Simulation summary

Zn3S2Se [P-4m2] | DFT-r2SCAN | strong-absorption edge at α = 10 × 10⁴ cm⁻¹: 3.677 eV | power reflection coefficient at 589 nm: 19.84 % | refractive index at 589 nm: 2.606 | optical extinction coefficient at a wavelength of 589 nm: 0.000 | refractive index at 193 nm: 2.759 | optical extinction coefficient at a wavelength of 193 nm: 2.539
AuLi8 [I4/mmm], on the lattice of AuAg8 | DFT-PBEsol | theoretical bandgap energy: 0.0 eV
Sc₅CN₄ [I4/m] | DFT-PBEsol | lattice constant a: 7.139 Å | c: 4.485 Å | mass density: 4.254 g/cm3 | average nearest-neighbor distance: 2.218 Å
intermetallic CrIr₂Ni [I4̄m2] | SevenNet-l3i5 (machine-learned potential) | G_H: 93.71 GPa | VRH-averaged elastic modulus E: 254.8 GPa | highest zone-center phonon frequency of the computed cell: 250.3 cm⁻¹ | Poisson's ratio (Voigt–Reuss–Hill average): 0.359
intermetallic Ta₃Ir₄Ag [P4/mmm] | N12-SX | average DOS within approximately ±0.2 eV of the Fermi level: 0.503 states/eV per atom
MnCu2 [Cmcm] | DFT-r2SCAN | average DOS within approximately ±0.4 eV of the Fermi level: 0.299 states/eV per atom | spin polarisation near the Fermi level: 0.58 % | largest local magnetic moment (spin contribution): 3.864 μB
4H-ZnS, under biaxial strain of +1% in the (112̄0) plane, other dimensions fixed | G0W0+BSE | power reflection coefficient at 589 nm: 19.31 % | refractive index at 589 nm: 2.568 [experiment: unstrained ZnS (phase not stated): refractive index = 2.37 (mean index)]
Li₄H₁₆PN₃C₄O₁₂ [P1] | r2SCAN+D3(BJ) | mean atomic volume: 9 Å3/atom
cesium rubidium hydride CsRbH₂ [P4/mmm], +1.2% isotropic strain within the (110) plane | DFT (LDA) | theoretical bandgap energy: 2.1 eV
intermetallic Ca₄RhAl₃ [Pmm2] | DFT-PBEsol | theoretical bandgap energy: 0.0 eV
C6H4F4Br2P2 [P-1] | r2SCAN+rVV10+SOC | theoretical lowest direct band-gap energy E_dir: 3.315 eV
manganese selenide MnSe₂ [P3̄m1], up-up-down spin configuration | DFT-HSE06 | net magnetic moment μ: 0.3 Bohr magnetons per atom [experiment: MnSe2 (P-3m1): saturation moment per atom = 1.3 μB (monolayer, film, approximate, MBE-grown on GaSe-seeded GaAs)]
strontium zinc gallium silicide Sr₂Zn₃Ga₄Si [P4̄m2], +1.6% isotropic strain within the (001) plane | DFT-r2SCAN | mean atomic volume: 20 Å3/atom
C4H4N2O3 [P-1], at 1.5 GPa | rVV10 | mean atomic volume: 8 Å3/atom [experiment: C4H4N2O3 (P-1) at ambient pressure: volume = 9.08 Å³/atom (150 K, diffraction)]
CaGeH₆ [R3̄] | SevenNet-l3i5 (machine-learned potential) | mean atomic volume: 11 Å3/atom
nitronium nitrate (N₂O₅), at p = 2 GPa | rev-vdW-DF2 | theoretical bandgap energy: 1.1 eV